Simulation summary

EAM (force field) predicts that MgAg₂Al₂ (C2/m) (P = 1.5 GPa) (remark: doubtful: it relaxed to a cell whose proportions differ from the given one's by over 8%; without LO-TO splitting) has a highest-frequency Γ mode without LO–TO splitting of 259 cm⁻¹.
PBEsol predicts that CsVBr₆ (C2/m) (constrained to the CsVCl₆ lattice) (remark: without LO-TO splitting) has a highest-frequency Γ mode without LO–TO splitting of 220 cm⁻¹.
HSE06 predicts that Nb₂ZnGa₅ (Cmmm) (remark: without LO-TO splitting) has a highest-frequency Γ mode without LO–TO splitting of 268 cm⁻¹.
r2SCAN gives CoRh4Ti5 (P4/mmm) (remark: without LO-TO splitting) a highest-frequency Γ mode without LO–TO splitting of 298 cm⁻¹.
PET-MAD-S 1.6 (machine-learned potential) gives NaSrInF₆ (P312) (remark: without LO-TO splitting) a highest-frequency Γ mode without LO–TO splitting of 498 cm⁻¹.
PBEsol predicts that SiC (I2₁2₁2₁) (-0.5% (001) biaxial strain) (remark: without LO-TO splitting) has a highest-frequency Γ mode without LO–TO splitting of 871 cm⁻¹. Experiment gives unstrained SiC (3C (zinc blende), F-43m) a highest zone-centre phonon of 797.5 cm⁻¹ (292 K, FTIR reflectance).
MACE-MPA-0 (machine-learned potential) predicts that MgCu2GeTe4 (I-42m) (+3% biaxial strain in the (001) plane) (remark: without LO-TO splitting) has a highest-frequency Γ mode without LO–TO splitting of 212 cm⁻¹.
r2SCAN gives RbHS (Cmcm) (+1% (001) biaxial strain) (remark: without LO-TO splitting) a highest-frequency Γ mode without LO–TO splitting of 2639 cm⁻¹.
PBEsol predicts that LaAgCdSb₂ (P3m1) (remark: without LO-TO splitting) has a highest-frequency Γ mode without LO–TO splitting of 149 cm⁻¹.
SevenNet-l3i5 (machine-learned potential) predicts that BeHgMg2S4 (R3m) (remark: without LO-TO splitting) has a highest-frequency Γ mode without LO–TO splitting of 574 cm⁻¹.
HSE03 predicts that PdNiAuIn (Pmmm) (-3% (001) biaxial strain, out-of-plane dimension fixed) (remark: without LO-TO splitting) has a highest-frequency Γ mode without LO–TO splitting of 227 cm⁻¹.
PET-OMAD-S (machine-learned potential) predicts that Pb₇S₅Se₂ (R3m) (remark: without LO-TO splitting) has a highest-frequency Γ mode without LO–TO splitting of 235 cm⁻¹.